Simulation summary

Measurements on O2Zr (monoclinic, P21/c) at ambient pressure find a smallest direct gap of 5.3 eV (electron energy loss spectroscopy). Within DFT-HSE06, rutile-type O2Zr (P42/mnm) (4 GPa) is found to have a calculated smallest valence-to-conduction band gap at the same k-point of 5.218 eV.
CdMgO3Zn (P21/m) was studied in DFT-HSE06, where its calculated smallest valence-to-conduction band gap at the same k-point equals 2.766 eV.
Measurements on unstrained GaInO4Zn (R-3m) find a band gap of 3.27 eV (powder, optical gap). GaInO4Zn (R3m) (-3% equibiaxial strain in (0001)) was studied in DFT-HSE06, where its calculated smallest valence-to-conduction band gap at the same k-point equals 2.983 eV.
Within DFT-PBEsol, F6GaLiRb2 (Fm-3m) is found to have a calculated smallest valence-to-conduction band gap at the same k-point of 6.303 eV.
InN4Sc2Y (R3m) was studied in r2SCAN0, where its calculated smallest valence-to-conduction band gap at the same k-point equals 3.627 eV.
Within TPSS, GaBr2I (P63/mmc) (-1% biaxial strain in the (11-20) plane) is found to have a calculated smallest valence-to-conduction band gap at the same k-point of 1.357 eV.
Within DD-r2SCANH, Al2In3P4Sb (Imm2) (uniaxial strain ∥ [100]: +1.6%) is found to have a calculated smallest valence-to-conduction band gap at the same k-point of 1.620 eV.
Experiment gives NbO4Sc (monoclinic wolframite-type, P2/c) a band gap of 4.8 eV (powder, UV-vis diffuse reflectance). Within HSEsol, NbO4Sc (C2/m) is found to have a calculated smallest valence-to-conduction band gap at the same k-point of 5.242 eV.
Within DD-PBE0+SOC, HfO8Sr6 (Fm-3m) is found to have a calculated smallest valence-to-conduction band gap at the same k-point of 6.244 eV.
Within DFT-r2SCAN, BeSe4Zn3 (R3m) is found to have a calculated smallest valence-to-conduction band gap at the same k-point of 2.292 eV.
Within HISS, Cd5MgS2Te4 (P3m1) (6 GPa) is found to have a calculated smallest valence-to-conduction band gap at the same k-point of 1.482 eV.
Within DD-r2SCANH, CdMg2Se5Zn2 (R3m) ((0001) biaxial strain, ε∥ = +1.5%, ε⊥ = 0) is found to have a calculated smallest valence-to-conduction band gap at the same k-point of 2.699 eV.
Within DD-r2SCANH, In4Se3S (R3m) (+2% biaxial strain in the (0001) plane) is found to have a calculated smallest valence-to-conduction band gap at the same k-point of 1.150 eV.
Within DFT-HSE06, Nb2Ru3Sn2 (R3m) is found to have a calculated smallest valence-to-conduction band gap at the same k-point of 1.423 eV and a directionally averaged hole effective mass (harmonic mean) of 0.472 m_0.
Experiment gives BN (hexagonal (h-BN), P63/mmc) a smallest direct gap of 6.45 eV (film, doped, 300 K, photocurrent excitation spectroscopy). Within DFT-HSE06, h-BN is found to have a calculated smallest valence-to-conduction band gap at the same k-point of 5.966 eV.
Within DFT-r2SCAN, Br4I2MgScTl (C2) is found to have a calculated smallest valence-to-conduction band gap at the same k-point of 3.153 eV.
Within DFT-PBEsol, BrF6Rb (R-3m) (with the lattice vectors of KBrF6) is found to have a calculated smallest valence-to-conduction band gap at the same k-point of 3.938 eV.
Within B3PW91, AgAsCaSr (F-43m) is found to have a calculated smallest valence-to-conduction band gap at the same k-point of 0.665 eV.
SnSi3 (Cm) (+1.5% biaxial strain in the (001) plane) was studied in DFT-HSE06, where its calculated smallest valence-to-conduction band gap at the same k-point equals 1.087 eV, its elastic strain energy equals 5.197 meV atom⁻¹ and its mean biaxial stress (tension positive) equals 2.341 GPa.
In the lab, unstrained MgSe (zinc blende, F-43m) shows a band gap of 4.05 eV (300 K). zincblende MgSe (-1.5% equibiaxial strain in (110)) was studied in DFT-r2SCAN, where its calculated smallest valence-to-conduction band gap at the same k-point equals 3.324 eV.
Within DD-r2SCANH, Cd4SSe2Te3Zn2 (P1) (+1% equibiaxial strain in (100)) is found to have a calculated smallest valence-to-conduction band gap at the same k-point of 1.821 eV.
In the lab, Bi2S3 (Pnma) shows a smallest direct gap of 1.7 eV (electrodeposited film). Within r2SCAN+D3(BJ), bismuthinite (Bi2S3) (Pnma) (uniaxial strain ∥ [001]: -2.4%) is found to have a calculated smallest valence-to-conduction band gap at the same k-point of 1.601 eV.
BGaP2 (P-4m2) (uniaxial strain ∥ [100]: +0.8%) was studied in HSEsol, where its calculated smallest valence-to-conduction band gap at the same k-point equals 1.342 eV.
CaO2Sr (R-3m) was studied in evGW@r2SCAN, where its calculated smallest valence-to-conduction band gap at the same k-point equals 6.653 eV.
When unstrained InP (sphalerite, F-43m) is measured, the band gap is 1.35 eV (at Γ). Within DD-RSH-CAM, zincblende InP (under +2.4% shear between [110] and [001]) is found to have a calculated smallest valence-to-conduction band gap at the same k-point of 1.267 eV.
In the lab, unstrained GeO2 (rutile, P42/mnm) shows a band gap of 4.68 eV. β-cristobalite-type GeO2 (I-42d) (+3% biaxial strain in the (001) plane) was studied in evGW@r2SCAN, where its calculated smallest valence-to-conduction band gap at the same k-point equals 8.135 eV.
Measurements on Cd0.6Mg0.4Te (alloy, F-43m) find a band gap of 2.35 eV (film, 5 K). Within WC, Cd3Mg2Te5 (I-4m2) (uniaxial strain ∥ [100]: +0.8%) is found to have a calculated smallest valence-to-conduction band gap at the same k-point of 1.346 eV.
Within ωB97X, wurtzite GeSi (P63mc) is found to have a calculated smallest valence-to-conduction band gap at the same k-point of 5.431 eV.
Al2InN3 (P-3m1) (uniaxial strain ∥ [1-100]: +1%) was studied in GLLB-SC, where its calculated smallest valence-to-conduction band gap at the same k-point equals 4.311 eV.
Within DFT (LDA), HfRuTe (F-43m) is found to have a calculated smallest valence-to-conduction band gap at the same k-point of 0.292 eV.
Within revM11, PtCdF6 (R-3) is found to have a calculated smallest valence-to-conduction band gap at the same k-point of 10.54 eV.
Within AK13, BePbS4Zn2 (I-42m) (with the lattice vectors of BeHgZn2S4) is found to have a calculated smallest valence-to-conduction band gap at the same k-point of 2.994 eV.